Computed values

Al4NP2As (Pmm2); r²SCAN; density of states within about 0.4 eV of the Fermi level 0.021 states/eV per atom
Hf2S2SeTe (P1), N substituting for S (site 2 of 4), 1 in 8; HSE06+D3(BJ); density of states within about 0.4 eV of the Fermi level 0.155 states/eV per atom
Y₆RuIn₂ (#189); r²SCAN; density of states within about 0.4 eV of the Fermi level 1.110 states/eV per atom
TiAu₂Al (#225); HISS; density of states within about 0.4 eV of the Fermi level 0.317 states/eV per atom
Sc₅PtNi₄ (#123), Pt(Sc) (q = 0) center (site 2 of 3), 40-atom cell; SCAN+rVV10; density of states within about 0.4 eV of the Fermi level 0.602 states/eV per atom
Co₅Ni₂Ga (#38), Co(Ni) (q = 0) center (site 1 of 2), 32-atom cell; SOGGA11; density of states within about 0.4 eV of the Fermi level 1.208 states/eV per atom; spin polarisation near the Fermi level -50.44 %; net spin moment of the cell 33.45 μB; largest spin moment on one atom 1.594 μB
CoNi (Pmmn), neutral Co vacancy (next to 4 Co and 8 Ni), 24-atom cell; PBEsol; density of states within about 0.4 eV of the Fermi level 1.086 states/eV per atom; spin polarisation near the Fermi level -63.95 %; net spin moment of the cell 26.05 μB; largest spin moment on one atom 1.722 μB
NbMo4WCN5 (Pm); r²SCAN; density of states within about 0.4 eV of the Fermi level 0.424 states/eV per atom; energy of mixing from NbW5CN5 and NbMo5CN5 in the Pm structure -11.54 meV/atom
FeIrGa (P-62m), neutral O interstitial, 27-atom cell; HSE06; density of states within about 0.4 eV of the Fermi level 0.180 states/eV per atom; spin polarisation near the Fermi level 33.07 %; net spin moment of the cell 32.01 μB; largest spin moment on one atom 3.485 μB
TiIrRhIn (#119); HSE06; density of states within about 0.4 eV of the Fermi level 0.222 states/eV per atom
Ba₃Ca (#225), V(Ba) (q = 0) center (next to 4 Ba and 4 Ca), 32-atom cell; r²SCAN; density of states within about 0.4 eV of the Fermi level 1.504 states/eV per atom
Pd₃AuP₈ (#148); PBEsol; density of states within about 0.4 eV of the Fermi level 0.357 states/eV per atom
Mg₄IrRhSn₂ (#187), Rh(Mg) (q = 0) center (next to 1 Ir, 4 Mg, 3 Rh and 3 Sn), 32-atom cell; HSE03; density of states within about 0.4 eV of the Fermi level 0.368 states/eV per atom
Ti₂Ir₃Rh₃ (#187), Ir(Rh) (q = 0) center, 24-atom cell; r2SCAN+rVV10; density of states within about 0.4 eV of the Fermi level 0.745 states/eV per atom
Y₃AgGa₁₂ (#123); TM; density of states within about 0.4 eV of the Fermi level 0.340 states/eV per atom
Al (I4/mmm), Au substituting for Al, 1 in 36; M11-L; density of states within about 0.4 eV of the Fermi level 0.372 states/eV per atom
Ti₆CoIn₂ (#189), Sn(In) center, 1 in 6; PBEsol; density of states within about 0.4 eV of the Fermi level 1.234 states/eV per atom
Sc₄Zn (#139), Ga(Zn) center, 1 in 5; HSE06; density of states within about 0.4 eV of the Fermi level 0.986 states/eV per atom
HfTaS2Se2 (P-3m1), Te substituting for Se, 1 in 8; rVV10; density of states within about 0.4 eV of the Fermi level 0.365 states/eV per atom
WHf₂S₆ (#162); r²SCAN; density of states within about 0.4 eV of the Fermi level 0.545 states/eV per atom
Ca6YSe8 (I4/mmm), Ta substituting for Ca, 1 in 12; mBEEF; density of states within about 0.4 eV of the Fermi level 0.252 states/eV per atom
WTi₂SiC₄ (#156), Cr(W) center, 1 in 4; MS-B86bl (remark: doubtful: the average over energy may be far from the value at the Fermi level itself, and can even change the other way); density of states within about 0.4 eV of the Fermi level 0.248 states/eV per atom; spin polarisation near the Fermi level -6.52 %
LaAu₂Ge₂ (#139), V(La) (q = 0) center, 25-atom cell; r²SCAN; density of states within about 0.4 eV of the Fermi level 0.323 states/eV per atom
Au₄In₇Bi (#215), Auᵢ (q = 0) center, 24-atom cell; r²SCAN; density of states within about 0.4 eV of the Fermi level 0.334 states/eV per atom
Ti₇WCu₈ (#38), V(Ti) (q = 0) center (site 2 of 5), 32-atom cell; r2SCAN+SOC; density of states within about 0.4 eV of the Fermi level 0.727 states/eV per atom
ScAg₃Zn₂ (#194), W(Sc) center, 1 in 6; HSEsol; density of states within about 0.4 eV of the Fermi level 0.395 states/eV per atom
SnSi₁₅ (#156), V(Si) (q = 0) center (site 8 of 15), 64-atom cell; HSE06; density of states within about 0.4 eV of the Fermi level 0.062 states/eV per atom
L10 NiFe (#123); LDA; density of states within about 0.4 eV of the Fermi level 0.993 states/eV per atom; spin polarisation near the Fermi level -2.17 %; largest spin moment on one atom 2.300 μB; vs observed: NiFe (alloy, Fm-3m): ordered moment = 2.6 μB (for Fe, neutron diffuse scattering)
Fe3PdPt3Ni2 (Cm); r²SCAN; density of states within about 0.4 eV of the Fermi level 0.667 states/eV per atom; spin polarisation near the Fermi level -58.77 %; largest spin moment on one atom 3.335 μB; energy of mixing from Fe3Pt4Ni2 and Fe3Pd4Ni2 in the C2/m structure 0.799 meV/atom
Ag₅Cu₄ (#164), V(Cu) (q = 0) center (next to 3 Ag and 9 Cu), 36-atom cell; r2SCAN+D3(BJ); density of states within about 0.4 eV of the Fermi level 0.274 states/eV per atom
PtCoO₂ (#166), Mg(Pt) center, 1 in 7; r²SCAN; density of states within about 0.4 eV of the Fermi level 0.099 states/eV per atom
ScGeSe (P4/nmm), neutral Se vacancy, 24-atom cell; HSE06; density of states within about 0.4 eV of the Fermi level 0.226 states/eV per atom